Q: What does DD-r²SCANH give for InCdBiCl6 (P312)?
A: The calculated lowest direct band-gap energy E_dir is 4.896 eV.

Task: estimate the mTASK result for SiGe (R-3m).
Answer: calculated lowest direct band-gap energy E_dir 1.674 eV

Q: What does DFT-HSE06 give for K2NaYI6 (R3)?
A: The calculated lowest direct band-gap energy E_dir is 4.518 eV.

Q: What does DFT-HSE06 give for In2Ga3P3As2 (R3m)?
A: The calculated lowest direct band-gap energy E_dir is 0.958 eV and the hole effective mass (harmonic mean over directions) is 0.203 m_e.

Q: What does DFT-HSE06 give for SnSi3 (R3m)?
A: The calculated lowest direct band-gap energy E_dir is 0.959 eV.

Q: What does DFT-HSE06 give for YCuTe2 (P2/m)?
A: The calculated lowest direct band-gap energy E_dir is 1.218 eV.

Task: estimate the DFT-HSE06 result for Mg2Zn5S7 (R3m) (lattice fixed to that of Mg2Cd5S7).
Answer: calculated lowest direct band-gap energy E_dir 2.639 eV

Task: estimate the r²SCANh result for Pb7S2SeTe4 (R3m).
Answer: calculated lowest direct band-gap energy E_dir 1.125 eV

Task: estimate the HLE17 result for SnSi7 (Cm).
Answer: calculated lowest direct band-gap energy E_dir 1.270 eV

Task: estimate the DD-PBE0 result for NaLuPo2 (R-3m) (+1.6% uniaxial strain parallel to [11-20]).
Answer: calculated lowest direct band-gap energy E_dir 1.935 eV

Q: What does r²SCAN0 give for ZnGa2STe2Se (P1) (+1.6% (100) biaxial strain)?
A: The calculated lowest direct band-gap energy E_dir is 2.643 eV.

Q: What does DFT-HSE06 give for In2TaNbO8 (P2) (-0.75% (010) biaxial strain)?
A: The calculated lowest direct band-gap energy E_dir is 5.199 eV.

Q: What does HISS give for Zn5S3Te2 (I-4m2)?
A: The calculated lowest direct band-gap energy E_dir is 2.487 eV.

Q: What does GW (G0W0 from LDA) give for rock-salt NaCl (Fm-3m)?
A: The calculated lowest direct band-gap energy E_dir is 8.099 eV.
In experiments on it, the band gap is 8.8 eV (single crystal, approximate, from Wannier-Mott exciton series limit).

Q: What does WC give for Al2PSb (R3m)?
A: The calculated lowest direct band-gap energy E_dir is 0.333 eV.

Task: estimate the DFT-PBEsol result for Al3PAsSb (P3m1) (+2.4% (11-20) biaxial strain).
Answer: calculated lowest direct band-gap energy E_dir 0.268 eV

Task: estimate the EV93 result for CsAuMgTe2 (Cmme) (+1.5% (010) biaxial strain).
Answer: calculated lowest direct band-gap energy E_dir 2.944 eV

Task: estimate the BEEF-vdW result for Pb2CdSe2Te (P3m1).
Answer: calculated lowest direct band-gap energy E_dir 0.711 eV

Q: What does WC give for CaCdO2 (P3121) (lattice fixed to that of SrCdO2)?
A: The calculated lowest direct band-gap energy E_dir is 1.370 eV.
As measured, unstrained Cd0.5Ca0.5O (alloy, Fm-3m) has an optical gap of 2.83 eV.

Task: estimate the DD-RSH-CAM result for Rb2MgSiO4 (I-42m).
Answer: calculated lowest direct band-gap energy E_dir 7.811 eV

Q: What does HSE06+D3(BJ) give for 1T-HfSe2 (P-3m1) (at 3 GPa)?
A: The calculated lowest direct band-gap energy E_dir is 1.782 eV.
In experiments on HfSe2 (1T, P-3m1) at ambient pressure, the smallest direct gap is 2.02 eV (reflectivity).

Q: What does r²SCAN+rVV10 give for ottemannite (Sn2S3) (Pnma)?
A: The calculated lowest direct band-gap energy E_dir is 1.224 eV.

Q: What does PBE0 give for Mg6SSe2Te3 (Pm) (biaxially strained by +2.4% in the (100) plane, cell otherwise fixed)?
A: The calculated lowest direct band-gap energy E_dir is 3.400 eV.

Q: What does DFT-PBEsol give for β-cristobalite-type GeO2 (I-42d) (+3% biaxial strain in the (001) plane, other dimensions held)?
A: The calculated lowest direct band-gap energy E_dir is 3.745 eV.
Experiment gives unstrained GeO2 (rutile, P42/mnm) a band gap of 4.68 eV.

Q: What does DD-RSH-CAM give for Li2ScBS4 (I-4) (lattice fixed to that of Li2AlBS4)?
A: The calculated lowest direct band-gap energy E_dir is 4.338 eV.

Task: estimate the DFT-HSE06 result for CsAuC2 (P42/mmc).
Answer: calculated lowest direct band-gap energy E_dir 2.827 eV and hole effective mass (harmonic mean over directions) 0.794 m_e

Task: estimate the HSE12 result for Al8NP7 (P-4m2).
Answer: calculated lowest direct band-gap energy E_dir 1.969 eV

Q: What does DFT-HSE06 give for RbAuSe (Cmcm)?
A: The calculated lowest direct band-gap energy E_dir is 2.888 eV.

Task: estimate the DD-RSH-CAM result for GaAl2P2Sb (Imm2).
Answer: calculated lowest direct band-gap energy E_dir 1.427 eV

Q: What does RS-DDH give for powellite (CaMoO4) (+2% (001) biaxial strain)?
A: The calculated lowest direct band-gap energy E_dir is 5.844 eV.
When unstrained CaMoO4 (tetragonal scheelite, I41/a) is measured, the band gap is 4.5 eV (single crystal, optical absorption).

Q: What does WC give for In5Ga2P5As2 (R3m) (at p = 1 GPa)?
A: The calculated lowest direct band-gap energy E_dir is 0.170 eV.

Q: What does HSE06+D3(BJ) give for 3R-MoSe2 (R3m) (under uniaxial strain of -2.4% in the [0001] direction, other dimensions fixed)?
A: The calculated lowest direct band-gap energy E_dir is 1.904 eV.
In the lab, unstrained MoSe2 (P63/mmc) shows a smallest direct gap of 1.47 eV (single crystal, optical absorption).